crystal; space group; theory; result; observed
Mn2Fe3Ge; I41/amd, tetragonal; r²SCAN; formation energy 0.00 eV per atom; -
1T-PdS2; P-3m1, trigonal; r²SCAN; volume 19.8 Å³ per atom; PdS2 (Pbca): volume = 18.99 Å³/atom (diffraction)